InBN2 in C2/m by HSE06 -> calculated E_g^dir 1.034 eV
GaBP2 in P-6m2 by HSE06 -> calculated E_g^dir 1.271 eV
double perovskite Cs2NaBiI6, (111) in-plane biaxial strain of +1.5%, no out-of-plane cell relaxation by HSE06@PBE -> calculated E_g^dir 3.186 eV
InAlO3 in Cm by LDA -> calculated E_g^dir 2.223 eV
ordered Hf0.5Zr0.5O2 in P-4m2, [001] axis strained uniaxially by +1.6% by PBEsol -> calculated E_g^dir 4.351 eV
WMoSe4 in P-6m2, -1.2% biaxial strain in the (0001) plane by GLLB-SC -> calculated E_g^dir 1.800 eV [measured: unstrained WMoSe4 (alloy, P63/mmc): smallest direct gap 1.56 eV (optical absorption at room temperature)]
LaYbAl2O6 in P-3m1, pressure: 10 GPa by rSCAN (remark: 4f levels left out) -> calculated E_g^dir 4.794 eV
rocksalt cadmium(II) sulfide in Fm-3m, (001) in-plane biaxial strain of +4.5%, no out-of-plane cell relaxation by r2SCAN -> calculated E_g^dir 1.673 eV [measured: unstrained CdS (P63mc): band gap 2.42 eV]
rutile titania by PW91 -> calculated E_g^dir 1.787 eV [measured: smallest direct gap 3.2 eV (rutile)]
hexagonal lanthanum(III) oxide, (0001) in-plane biaxial strain of +3%, no out-of-plane cell relaxation by r²SCANh+D4 -> calculated E_g^dir 5.198 eV [measured: La2O3 (C-form, Ia-3): optical gap 5.6 eV (film, onset of strong absorption, UV absorption edge)]
WMoS2Se2 in P-6m2, ε_biax = +2.4% in the (0001) plane by GFN1-xTB (tight binding) (remark: doubtful: it relaxed to a cell whose proportions differ from the given one's by over 8%) -> calculated E_g^dir 0.330 eV [measured: WMoS2Se2 (alloy, P63/mmc): optical gap 1.74 eV (nanostructure, UV-Vis absorbance)]
LiAlW2O8 in P2, ε_biax = -0.75% in the (100) plane by HSE06@PBE -> calculated E_g^dir 5.005 eV
HfPtS4 in P2/m, ε_biax = -0.8% in the (001) plane by PBE+D3(BJ) -> calculated E_g^dir 0.856 eV
calcium difluoride (CaF2) in P4/mmm by r2SCAN -> calculated E_g^dir 6.437 eV [measured: CaF2 (Fm-3m): smallest direct gap 12.1 eV (far-UV reflectance)]
HfSeTe, sheet by HSEsol -> calculated E_g^dir 1.279 eV
KYS2 in R-3m, [1-100] axis strained uniaxially by +1.5% by HSE06@PBE -> calculated E_g^dir 4.179 eV
PbGeC2 in P-4m2 by GW (G0W0 from LDA) -> calculated E_g^dir 0.852 eV
Mg2HfGeO6 in R3 by HSE06@PBE -> calculated E_g^dir 5.478 eV
ScCuS2 in P3m1, [0001] axis strained by -2.4%, remaining dimensions unchanged by PBEsol0 -> calculated E_g^dir 3.316 eV [measured: unstrained ScCuS2 (P3m1): smallest direct gap 2.3 eV (optical absorption)]
Tl3AsSe2S in Cm, -1.6% uniaxial strain along [001] by LDA -> calculated E_g^dir 0.200 eV
Ga2NCl, sheet by HSE06@PBE -> calculated E_g^dir 3.120 eV
Y2CdZrO6 in P2_1/c, [100] axis strained by +3%, remaining dimensions unchanged by HSE06@PBE -> calculated E_g^dir 3.236 eV
MgCd2ZnSe4 in Amm2, [100] axis strained by -3.6%, remaining dimensions unchanged by HSE06@PBE -> calculated E_g^dir 1.961 eV
cubic caesium antimonide, [110] axis strained uniaxially by +2.4% by RPBE -> calculated E_g^dir 1.434 eV [measured: unstrained Cs3Sb (alloy, Fd-3m): band gap 1.6 eV (300 K)]